Simulation summary

FePtNi (space group Amm2, orthorhombic) by GGA-PBEsol => magnetic moment per atom 1.28 μB per atom
CsTlCu₂Br₄ (space group I222, orthorhombic) by PET-MAD-S 1.6+D3(BJ) (machine-learned potential) (remark: without LO-TO splitting) => top zone-centre optical mode 309 cm^-1
IrRh₆Zn (space group P4/mmm, tetragonal) by r²SCAN => incompressibility 264 GPa
HfSeBr2 (space group R3m) by vdW-DF2 (remark: doubtful: the cell is unstable against strain in DFT) => C11 27.10 GPa, C12 46.29 GPa, C13 8.96 GPa, C33 17.05 GPa, C44 8.02 GPa
SnBr2 (space group Pnma) by r2SCAN+rVV10 => calculated electronic band gap 2.70 eV; vs measured: band gap 3.4 eV (powder, 300 K, diffuse reflectance)
Cr₄SnS₈ (space group F-43m, cubic), moments at tetrahedral angles by HSE => calculated smallest direct gap 0.661 eV, highest spin magnetic moment among all atomic sites 2.908 μB
ZrMoSiC₃ (space group P3m1, trigonal) by PET-OMat-S (machine-learned potential) => incompressibility 169 GPa
Nb3VCrN5 (space group R3m) by GGA-PBEsol => volume per atom 9.7 Å³/atom
D022 TaPd₃, +1% biaxial strain parallel to (110), zero out-of-plane strain by EAM (force field) => ΔE vs. the undeformed cell 4.258 meV/atom, ⟨σ∥⟩ (tension positive) 4.191 GPa
In₂SSeTe (space group Pm, monoclinic) by MVS => effective mass of electrons 0.24 m₀
Hf₅Al₃ (space group I4/mcm, tetragonal) by PET-OMat-S (machine-learned potential) => lowest optical phonon frequency at Γ (imaginary shown as negative) 61.31 cm^-1
C₅₂H₆₂Si₂ (space group P-1, triclinic) by DFT-LDA => calculated smallest direct gap 0.587 eV
scheelite-type SrZnF₄ by r²SCAN => median photon energy hν for optical transitions 14.31 eV
GaAl2P3 (space group P3m1), +1.6% uniaxial strain along [0001] by GW (G₀W₀@PBE) => calculated electronic band gap 2.18 eV
Ag₃AuC₄N₄S₄ (space group P1, triclinic) by r²SCAN => calculated smallest direct gap 2.716 eV
Cd₂Mg₆S₅Te₃ (space group P3m1, trigonal), (0001)-plane biaxial strain: +1% by optB88-vdW => calculated electronic band gap 0.70 eV
Ni₄N₃ (space group I4/mmm, tetragonal), lattice fixed to that of Mn₄N₃ by PBEsol+DMFT => largest lasting magnetic moment of any d shell in the paramagnetic regime 0.348 μB, max. d-shell μ_inst 1.313 μB, QP mass enhancement 1.765
CoCu (space group Pm-3m, cubic) by revTPSS => DOS within ~0.2 eV of EF 0.906 states/eV per atom, mean Fermi velocity ⟨vF⟩ 3.401 10⁵ m/s, near-EF spin polarization -61.45 %, highest spin magnetic moment among all atomic sites 1.565 μB
VMo₃S₇Te (space group P3m1, trigonal) by PBEsol+DMFT => largest lasting magnetic moment of any d shell in the paramagnetic regime 0.495 μB, max. d-shell μ_inst 1.827 μB, QP mass enhancement 1.432
Zr₂Ta₃NbN₂ (space group P4mm, tetragonal) by HSE => DOS within ~0.2 eV of EF 0.462 states/eV per atom
MgLaNi2P2 (space group P-3m1) by HSE => volume per atom 15.8 Å³/atom
hematite (diiron trioxide), 10 GPa by WC (remark: doubtful: the result may owe much to the strain of another method's geometry) => DOS within ~0.2 eV of EF 0.787 states/eV per atom, near-EF spin polarization -99.86 %, highest spin magnetic moment among all atomic sites 0.923 μB; vs measured: Fe2O3 (α, corundum, R-3c) at ambient pressure: ordered moment 5 μB (for Fe)
MgHg₃Se₃Te (space group Pmm2, orthorhombic) by DFT-LDA (remark: doubtful: it includes the strain energy of another functional's geometry) => formation enthalpy -0.32 eV atom⁻¹
Hf₃TiO₈ (space group R-3m, rhombohedral) by PBEsol+DMFT => calculated electronic band gap 3.19 eV